PBEsol run on BeLa3CrS7 (P63), neutral Va_{S} (site 2 of 3), cell size N_atoms = 24 (remark: not the ground state) finished: calculated energy gap between occupied and unoccupied states = 0.142 eV
HISS run on AuGeAs2 (I-42d), neutral Va_{As}, cell size N_atoms = 32 finished: DOS near E_F (about ±0.4 eV) = 0.345 states/eV per atom
PBEsol run on AlB2-type WB2 (P6/mmm) finished: bulk elastic modulus = 341 GPa; vs experiment: WB2 (P63/mmc): bulk modulus = 349 GPa (powder, ultrasonic)
HSE06 run on HfNbCS(11-20) surface (P-6m2), film 6.6 angstroms in thickness (remark: doubtful: it includes the strain energy of another functional's geometry) finished: surface energy γ = 2.28 J m⁻²
HSE06 run on Ti3CuZn2 (P4/mmm), (110) surface, 5.9 Å film finished: work function Φ = 3.80 eV
MACE-MPA-0 (machine-learned potential) run on Zr2IrZn(010) surface (P21/m), film 8.6 angstroms in thickness finished: surface energy γ = 1.64 J m⁻²
r2SCAN run on Sc2HfRu3 (P4/mmm), neutral Va_{Sc}, cell size N_atoms = 24 finished: DOS near E_F (about ±0.4 eV) = 0.818 states/eV per atom
PBEsol run on InGaBP3(010) surface (Cm), film 5.5 angstroms in thickness finished: IP = 5.24 eV
HISS run on BaMnAs2O8(100) surface (C2/m), film 4.0 angstroms in thickness (remark: not the ground state) finished: IP = 7.93 eV
r2SCAN run on LaTaN2O (P21/m), (010) surface, 5.8 Å film finished: surface energy γ = 1.16 J m⁻²
r2SCAN run on Co2AgCu2Al5(010) surface (Cm), film 4.0 angstroms in thickness finished: surface energy γ = 1.55 J m⁻²
HSE06 run on Cu3Au-type Pt3Sn, Ru_{Sn}, 1 in every 8 substituted (remark: doubtful) finished: total magnetic moment per cell = 5.562 μB
r2SCAN run on In3GaTe3Se (Cm) finished: formation energy = -0.42 eV per atom
r2SCAN+D3(BJ) run on TaMoS2Se2 (P2/m) finished: DOS near E_F (about ±0.4 eV) = 0.472 states/eV per atom
PBEsol run on α-Mg2C3, Re_{Mg}, 1 in every 16 substituted (remark: doubtful) finished: total magnetic moment per cell = 0.100 μB, highest spin magnetic moment among all atomic sites = 0.029 μB
r2SCAN+SOC run on BaIr4Si4(001) surface (I4/m), film 6.1 angstroms in thickness finished: calculated band gap E_g = 0.00 eV